{"formula": "La2H5", "sg": "I41/amd, tetragonal", "case": "neutral H_i defect, periodic cell with 28 atoms", "xc": "mBEEF", "near-Fermi-level density of states (DOS, window half-width ≈ 0.4 eV) [states/eV per atom]": 0.151}
{"formula": "ordered BiSeCl0.5I0.5", "sg": "P3m1, trigonal", "case": "Te_I defect, 1-in-4 replacement", "xc": "SCAN", "total magnetic moment per cell [μ_B]": 1, "largest single-site spin moment (m_max) [μ_B]": 0.280}
{"formula": "Fe5Pt6Ni", "sg": "Cmmm, orthorhombic", "case": "neutral V_Fe defect (site 1 of 3), 36-site supercell, all Δμ = 0 relative to the elemental phases", "xc": "MACE-MPA-0 (machine-learned potential)", "ΔEf [eV]": 1.44}
{"formula": "B2 TiRu", "case": "Au_Ti defect, 1-in-16 replacement", "xc": "r²SCAN", "lattice constant a [angstrom]": 3.071, "average bond length at the dopant site (8 nearest neighbors) [angstrom]": 2.755, "relative change in volume per atom [%]": 0.390}
{"formula": "PtN2", "sg": "Pa-3", "case": "Se substituting for Pt, 1 in 16", "xc": "r²SCAN", "computed largest spacing between adjacent energy levels near the Fermi level [eV]": 0.891, "computed energy of the lowest unoccupied state relative to the highest occupied state [eV]": 0.891}
{"formula": "MoCoGa", "sg": "I4mm, tetragonal", "xc": "r²SCAN", "net magnetization [μB/atom]": 0.24}
{"formula": "Cd3PtAu2", "sg": "P4/mmm", "xc": "MS0", "near-Fermi-level density of states (DOS, window half-width ≈ 0.4 eV) [states/eV per atom]": 0.302}
{"formula": "Nb5Ni", "sg": "Cmmm, orthorhombic", "case": "(100)-oriented surface, d_slab = 9.1 Å", "xc": "r²SCAN", "avg. NN distance rNN [angstrom]": 2.709, "z_max − z_min of the slab's atomic positions [angstrom]": 6.923, "minimum nearest-neighbour distance [angstrom]": 2.565}
{"formula": "RuCoNi2", "sg": "P-6m2, hexagonal", "case": "(11-20)-oriented surface, d_slab = 7.6 Å", "xc": "HISS", "remark": "doubtful: the run may have ended in a false, metastable or unconverged electronic or spin state", "net magnetization [μB/atom]": 1.35}
{"formula": "ordered ZrS1.5Se0.5", "sg": "C2/m, monoclinic", "case": "two-dimensional crystal, thickness 1 layer", "experiment": "ZrS1.5Se0.5 (alloy, P-3m1): ionisation energy = 6.74 eV ((001) face, photoemission threshold)", "xc": "r2SCAN+D3(BJ)", "ionization potential [eV]": 6.44}
{"formula": "Mg2CuInSe4", "sg": "Cm, monoclinic", "case": "neutral V_Se defect (next to 1 In and 3 Mg), 32-site supercell, all Δμ = 0 relative to the elemental phases", "xc": "r²SCAN", "ΔEf [eV]": 3.49}
{"formula": "SrBi2O4", "sg": "C2/m, monoclinic", "case": "Zr_Bi defect (site 2 of 2), 1-in-8 replacement", "xc": "vdW-DF-cx", "total magnetic moment per cell [μ_B]": 1}
{"formula": "CsRbInBr5", "sg": "Pmmm, orthorhombic", "xc": "GGA-PBEsol", "remark": "doubtful", "hole effective mass mh* harmonically averaged over directions [m₀]": 1.081}
{"formula": "AgZn4", "sg": "Immm, orthorhombic", "case": "(110)-oriented surface, d_slab = 9.2 Å", "xc": "WC", "remark": "doubtful: it includes the strain energy of another functional's geometry", "surface energy [J/m²]": 0.64}
{"formula": "UCo2Si2", "sg": "Fmmm, orthorhombic", "case": "neutral V_U defect, periodic cell with 30 atoms", "xc": "LDA", "near-Fermi-level density of states (DOS, window half-width ≈ 0.4 eV) [states/eV per atom]": 1.549, "spin polarization ratio near the Fermi energy [%]": 7.57, "total magnetic moment per cell [μ_B]": 2.071, "largest single-site spin moment (m_max) [μ_B]": 1.018}
{"formula": "Ca2Ir2Al3", "sg": "C2/m", "xc": "OFR2", "near-Fermi-level density of states (DOS, window half-width ≈ 0.4 eV) [states/eV per atom]": 0.468}
{"formula": "Sn3Ge8Si", "sg": "Pmm2, orthorhombic", "case": "neutral V_Sn defect (next to 4 Ge), 24-site supercell, all Δμ = 0 relative to the elemental phases", "xc": "PET-OMAD-S (machine-learned potential)", "ΔEf [eV]": 2.38}
{"formula": "HfPd2Sn", "case": "(110) film, about 9 Å thick, with Mg for the outermost Hf", "xc": "GGA-PBEsol", "near-Fermi-level density of states (DOS, window half-width ≈ 0.2 eV) [states/eV per atom]": 0.545}
{"formula": "La7Bi2SbN2", "sg": "I4/mmm, tetragonal", "case": "Si_Bi defect, 1-in-4 replacement", "xc": "r²SCAN", "lattice constant a [angstrom]": 5.035, "unit-cell edge length c [angstrom]": 26.74, "average bond length at the dopant site (9 nearest neighbors) [angstrom]": 3.449, "relative change in volume per atom [%]": -1.486}
{"formula": "ordered W0.4Mo0.6Se2", "sg": "Cm, monoclinic", "experiment": "W0.4Mo0.6Se2 (alloy, P63/mmc): smallest direct gap = 1.55 eV (single crystal, 300 K, A exciton transition energy, exciton binding not added, piezoreflectance)", "xc": "r2SCAN-L", "computed lowest direct band-gap energy E_dir [eV]": 1.426}
{"formula": "YAgSnTe3", "sg": "P21/m, monoclinic", "case": "(100)-oriented surface, d_slab = 8.5 Å", "xc": "LDA", "ionization potential [eV]": 4.37}
{"formula": "YCr2O6", "sg": "P-31m", "case": "(11-20) surface, 9.8 Å film", "xc": "GGA-PBEsol", "near-Fermi-level density of states (DOS, window half-width ≈ 0.2 eV) [states/eV per atom]": 0.287, "spin polarization ratio near the Fermi energy [%]": 100, "largest single-site spin moment (m_max) [μ_B]": 1.719}
{"formula": "RhAl8", "sg": "I4/mmm", "case": "(100) surface, 16.8 Å film", "xc": "HSE06", "near-Fermi-level density of states (DOS, window half-width ≈ 0.2 eV) [states/eV per atom]": 0.389}
{"formula": "CuZn2P2O8", "sg": "P-1, triclinic", "case": "Hg_Zn defect, 1-in-4 replacement", "xc": "HSE06", "remark": "doubtful", "computed largest spacing between adjacent energy levels near the Fermi level [eV]": 3.633}